LDA run on cubic calcium molybdenum fluoride (CaMoF6) (space group Fm-3m, No. 225) finished: magnetic moment = 0.25 μ_B/atom
PBEsol run on tetragonal cobalt platinum germanide (Co4PtGe4) (space group I4/mmm, No. 139) finished: magnetic moment = 0.09 μ_B/atom
optPBE-vdW run on tetragonal cadmium vanadium oxide (CdVO3) (space group I4/mcm, No. 140) finished: magnetic moment = 0.19 μ_B/atom; vs experiment: CdVO3 (Pnma): net moment = 0.2 μB/atom (roughly, at 2 K, by SQUID magnetometry, on a polycrystal)
r2SCAN run on hexagonal intermetallic IrCo5 (space group P-62m, No. 189) finished: magnetic moment = 1.62 μ_B/atom
HLE17 run on monoclinic cesium iridium sulfide (Cs4IrS4) (space group C2/m, No. 12), +3% uniaxial strain along [100], other dimensions held (remark: not the ground state) finished: magnetic moment = 0.33 μ_B/atom
HSE06 run on Ca3Mn2FeO9 (space group P3m1) finished: magnetic moment = 0.27 μ_B/atom
r2SCAN run on hcp cobalt, spins up-down-up-down finished: magnetic moment = 0.00 μ_B/atom; vs experiment: Co (P63/mmc): saturation moment per atom = 1.73 μB (bulk value)
r2SCAN+rVV10 run on orthorhombic intermetallic Sc2TaMn2 (space group Cmmm, No. 65) finished: magnetic moment = 0.31 μ_B/atom